Calculated properties

crystal, symmetry, case, method, remark, result, experiment
Rh5Pd2Zn, "I4/mmm, #139", -, MACE-MPA-0 (machine-learned potential), -, B_0 199 GPa, -
CaSi2 (calcium disilicide), "P4332, #212", -, PET-OMAD-S (machine-learned potential), without LO-TO splitting, highest-frequency Γ mode without LO–TO splitting 471 cm⁻¹, "CaSi2 (layered Zintl phase, R-3m): highest zone-centre phonon 415 cm⁻¹ (powder, Raman spectroscopy)"
Cd2SnHg3Te6, Cm, at 2 GPa, PBEsol, -, calculated band gap E_g 0.00 eV, -
UCuGa, "P63/mmc, #194", -, r²SCAN, doubtful, lowest Γ-point phonon frequency excluding acoustic modes (imaginary reported as negative) 98.65 cm⁻¹, -
CuAl3As2Te2, "P-4m2, #115", -, PBEsol, -, calculated smallest valence-to-conduction band gap at the same k-point 0.764 eV, -
La2NiSnO6, "P4/mmm, #123", under an applied pressure of 1.5 GPa, LAK, -, total magnetic moment per atom 0.20 μ_B/atom, -
C3H5N9, "P-1, #2", -2% (001) biaxial strain, PET-OMat-S+D3(BJ) (machine-learned potential), -, E_strain 1.328 meV per atom; half-trace of the in-plane stress tensor (compression negative) -1.129 GPa, -
PbSnSe2, P21/m, -, PBEsol, -, calculated band gap E_g 0.52 eV, -
SiGe7, P-4m2, at 1.5 GPa, rSCAN, -, electron effective mass m* 0.12 m0, -
KSbF6 (potassium hexafluoroantimonate), "R-3, #148", -, HSE06, -, atomic volume 16.3 Å³ per atom, -
LaIrPtSi2, "P4/nmm, #129", -, SevenNet-l3i5 (machine-learned potential), -, B_0 148 GPa, -
C10H10Au2Cl2N2Se2, "P-1, #2", -, r2SCAN+D3(BJ), -, atomic volume 13.5 Å³ per atom, -
3R-silver aluminate, -, +1.5% strain applied along the [11-20] axis, SevenNet-l3i5 (machine-learned potential), -, atomic volume 11.5 Å³ per atom, unstrained AgAlO2 (P63/mmc): volume 11.09 Å³/atom (diffraction)
Mn5Al2C3, "R-3m, #166", -, PET-OMat-S (machine-learned potential), -, heat of formation -0.18 eV atom⁻¹, -
GeIBr2, "C2/m, #12", under an applied pressure of 1 GPa, MGGAC, -, electron effective mass m* 1.09 m0, -
Ti3MoCo2Si3, Amm2, +1% biaxial strain in the (001) plane, PBEsol, -, density of states within about 0.2 eV of the Fermi energy 0.584 states/eV per atom; E_strain 2.949 meV per atom; half-trace of the in-plane stress tensor (compression negative) 3.439 GPa, -
Be2Mg3Se2Te3, "R3m, #160", -1% (0001) biaxial strain, SCAN+rVV10, -, atomic volume 25.7 Å³ per atom, -
6R-tantalum diselenide, -, -1% strain applied along the [11-20] axis, HSE06+D3(BJ), -, calculated band gap E_g 0.00 eV, "unstrained TaSe2 (2H, P63/mmc): band gap 0 eV (a metal, no gap)"
La9Co2Sn3, "P-3m1, #164", -, PBEsol, -, heat of formation -0.47 eV atom⁻¹, -
Hg2SnSTeSe, "Cmcm, #63", -, HSEsol, -, calculated band gap E_g 0.00 eV, -
Rh (rhodium), "Fm-3m, #225", +2% strain applied along the [110] axis, r2SCAN-L, -, atomic volume 14.2 Å³ per atom, unstrained Rh (Fm-3m): volume 13.75 Å³/atom (diffraction)
B2 YZn, -, -, r²SCAN, -, atomic volume 22.7 Å³ per atom, volume 22.56 Å³/atom (diffraction)
TiNb2Ga3, "Cmmm, #65", -, r²SCAN, -, heat of formation -0.40 eV atom⁻¹, -
Hf3ZrCN2, "R3m, #160", -, PET-OMAD-S (machine-learned potential), -, B_0 186 GPa, -